Computed values

According to mBJ, In4AlN5 [Imm2] (-1.2% strain applied along the [010] axis) has a calculated band gap of 1.07 eV.
At the PBEsol level, BeAl2SiN4 [I-42m] shows an elastic stiffness coefficient c33 of 337.4 GPa, an elastic stiffness coefficient c44 of 194.3 GPa, a Poisson's ratio from the Hill-averaged bulk and shear moduli of 0.234, an aggregate compressional wave velocity VP of 11.03 km s⁻¹, a transverse acoustic velocity vT in polycrystalline form of 6.501 km s⁻¹ and a Debye temperature derived from elastic moduli of 1015 K.
At the PBEsol level, ScGe2GaSeS4 [Cm] (in the ScGe2SbSeS4 lattice) (remark: doubtful) shows an average electronic part of the relative permittivity of 16.90 and a long-wavelength index of refraction (isotropic average) of 4.111.
According to r2SCAN, LiZrRhSn [F-43m] has a ΔEf of -0.84 eV per atom.
At the rVV10 level, Hf3S4Se2 [P3m1] shows a Voigt–Reuss–Hill shear modulus of 24.54 GPa, a Young's modulus (Voigt–Reuss–Hill average) of 60.69 GPa, an elastic stiffness coefficient c11 of 129.3 GPa, an elastic stiffness coefficient c12 of 26.36 GPa and an elastic stiffness coefficient c13 of 11.05 GPa.
According to r2SCAN, CuGa2AsS2 [I-4m2] (+2% uniaxial strain along [100]) has a lowest zone-center optical phonon frequency (negative if imaginary) of 72.12 cm^-1.
According to r2SCAN, InAl3AsSb3 [Pm] has a V/N of 29.1 A^3/atom.
At the PBEsol level, ZrTa5C6 [P-3m1] (remark: without LO-TO splitting) shows a top zone-centre optical mode of 679 cm^-1.
According to PET-MAD-S 1.6+D3(BJ) (machine-learned potential), Bi3InSe3Te3 [R3m] has a K0 of 35 GPa.
At the optB86b-vdW level, Lu3O4Br [P4/mmm] shows an electron band mass of 0.34 mₑ.
According to optB88-vdW, BeZnTe2 [Pmc21] has a harmonic mean of the directional hole effective masses of 0.323 mₑ.
At the DD-PBE0 level, Li3TaO4 [C2/m] (under biaxial strain of -3% in the (001) plane) shows a calculated band gap of 4.39 eV. Experiment gives unstrained Li3TaO4 (alloy, Fm-3m) a band gap of 4.65 eV.